DFT results

compound & space group & case & functional & remark & heat of formation [eV/atom] & experimental value \\
\hline
monoclinic Zr$_{4}$AgCu & C2/m, No. 12 & - & DFT-LDA & doubtful: it includes the strain energy of another functional's geometry & -0.1 & - \\
orthorhombic HfNbSi$_{4}$ & F222, No. 22 & - & RPBE & - & -0.5 & - \\
tetragonal SrCaF$_{4}$ & P4/nmm, No. 129 & - & GGA-PBE & doubtful: it includes the strain energy of another functional's geometry & -3.9 & - \\
rhombohedral Ge$_{4}$Si$_{3}$C$_{3}$ & R3m, No. 160 & - & rev-vdW-DF2 & - & 0.9 & - \\
trigonal PbSi$_{3}$C$_{2}$Ge$_{2}$ & P3m1, No. 156 & - & WC & doubtful: it includes the strain energy of another functional's geometry & 0.2 & - \\
hexagonal GaN & P6$_{3}$/mmc, No. 194 & - & GGA-PBEsol & - & 0.0 & GaN (P63mc): formation enthalpy -130 kJ/mol (a quantity whose measured values have been debated) \\
trigonal AlB$_{5}$N$_{3}$P$_{3}$ & P3m1, No. 156 & - & r2SCAN meta-GGA & doubtful: it includes the strain energy of another functional's geometry & -0.3 & - \\
rhombohedral PtCu$_{5}$ & R$\bar{3}$m, No. 166 & - & GGA-PBE & - & 0.3 & - \\
Na2MnF4 & I4/mmm & - & GGA-PBE & doubtful: it includes the strain energy of another functional's geometry & -2.4 & - \\
corundum-type Ga$_{2}$O$_{3}$ & - & - & GGA-PBEsol & - & -1.9 & Ga2O3 (C2/m): formation enthalpy -1089 kJ/mol (298 K, Kubaschewski thermochemical tables) \\
trigonal YGaInN$_{3}$ & P3m1, No. 156 & - & r²SCAN+rVV10 & - & -0.7 & - \\
monoclinic Mg$_{4}$IBr$_{7}$ & Cm, No. 8 & - & r2SCAN meta-GGA & - & -1.7 & - \\
hexagonal W$_{3}$MoS$_{4}$Se$_{4}$ & P$\bar{6}$m2, No. 187 & - & MACE-MPA-0 (machine-learned potential) & doubtful: it includes the strain energy of another functional's geometry & -0.7 & - \\
trigonal In$_{6}$P$_{2}$As$_{3}$Sb & P3m1, No. 156 & - & GGA-PBEsol & - & 0.0 & - \\
monoclinic HfZrN$_{2}$ & C2/m, No. 12 & C2/m order & GGA-PBE & doubtful: it includes the strain energy of another functional's geometry & -1.8 & - \\
tetragonal CaZnBiF & P4/nmm, No. 129 & - & optB88-vdW & - & -1.8 & - \\